Q: What does HSE06 give for the (110) tetragonal MgRh2Al surface (space group P4/mmm, No. 123) (10.6 Å film)?
A: The calculated energy band gap is 0.00 eV.

Task: estimate the r2SCAN+D3(BJ) result for trigonal Zn2Al7 (space group P-31m, No. 162).
Answer: calculated energy band gap 0.00 eV

In the lab, CuNbO3 (C2/m) shows a band gap of 1.89 eV (powder, diffuse reflectance).
Q: What does PBEsol+U give for monoclinic CuNbO3 (space group P2_1/c, No. 14)?
A: The calculated energy band gap is 0.98 eV.

Task: estimate the HSE06 result for the (101) tetragonal U2SbN2 surface (space group I4/mmm, No. 139) (3.6 Å film).
Answer: calculated energy band gap 0.00 eV

Task: estimate the PBEsol result for the (001) surface of Cu8Sn (space group I4/mmm) (5.6 Å film).
Answer: calculated energy band gap 0.00 eV

In experiments on NbO2 (I41/a), the band gap is 0.88 eV.
Q: What does HSE06 give for orthorhombic NbO2 (space group Pnma, No. 62)?
A: The calculated energy band gap is 0.00 eV.

Q: What does N12-SX give for a free-standing 2D crystal of monoclinic TiSn3S8 (space group P2/m, No. 10) (2 layers)?
A: The calculated energy band gap is 1.38 eV.

Task: estimate the HISS result for HfTiTaPd (space group P4mm).
Answer: calculated energy band gap 0.00 eV

Measurements on BeSe (F-43m) find a band gap of 4.2 eV.
Q: What does LDA give for trigonal BeSe (space group P-3m1, No. 164)?
A: The calculated energy band gap is 2.69 eV.

Task: estimate the r2SCAN result for the (010) surface of Ba2HgO2Br2 (space group C2/m) (10.6 Å film).
Answer: calculated energy band gap 3.55 eV

In experiments on bulk LiLuF4 (scheelite, I41/a), the band gap is 11.0 eV.
Task: estimate the r2SCAN result for the (001) scheelite LiLuF4 surface (10.5 Å film).
Answer: calculated energy band gap 7.33 eV

Task: estimate the PBEsol result for the (100) tetragonal CeOsSi3 surface (space group I4mm, No. 107) (10.4 Å film).
Answer: calculated energy band gap 0.00 eV

Task: estimate the BLYP result for the (100) orthorhombic InAu3Sn surface (space group Pmmn, No. 59) (5.5 Å film).
Answer: calculated energy band gap 0.00 eV

Q: What does HSE03 give for the (110) monoclinic OsSbTe surface (space group P2_1/c, No. 14) (8.9 Å film)?
A: The calculated energy band gap is 0.00 eV.

Task: estimate the HSE06 result for the (110) monoclinic Sc2CrF8 surface (space group C2/m, No. 12) (15.3 Å film).
Answer: calculated energy band gap 3.70 eV

Q: What does HSE06 give for the (001) tetragonal V2Pt surface (space group I4/mmm, No. 139) (11.8 Å film)?
A: The calculated energy band gap is 0.00 eV.

Task: estimate the HSE06 result for monoclinic Cr2Pd3Pt5 (space group Pm, No. 6) (remark: not the ground state; doubtful: the cell isn't fully relaxed).
Answer: calculated energy band gap 0.00 eV

Q: What does TASK give for the (001) orthorhombic MoSi2 surface (space group Pnma, No. 62) (12.5 Å film)?
A: The calculated energy band gap is 0.00 eV.

Q: What does sX-LDA give for orthorhombic BaLaNSe (space group Pca2_1, No. 29)?
A: The calculated energy band gap is 1.69 eV.

Task: estimate the PBEsol result for the (10-10) hexagonal IrNi5 surface (space group P-62m, No. 189) (7.5 Å film).
Answer: calculated energy band gap 0.00 eV

Task: estimate the optB88-vdW result for the (110) surface of ZrTaIr2 (space group P4/mmm) (10.5 Å film).
Answer: calculated energy band gap 0.00 eV

Task: estimate the HSE06 result for the (100) tetragonal CaAuBi2 surface (space group I4/mmm, No. 139) (9.4 Å film).
Answer: calculated energy band gap 0.00 eV

Q: What does PBEsol+D3(BJ) give for MgCdSSe (space group P4/mmm)?
A: The calculated energy band gap is 0.00 eV.

Task: estimate the HSE06 result for the (001) surface of Sc4BBi2 (space group I4/mmm) (15.0 Å film).
Answer: calculated energy band gap 0.00 eV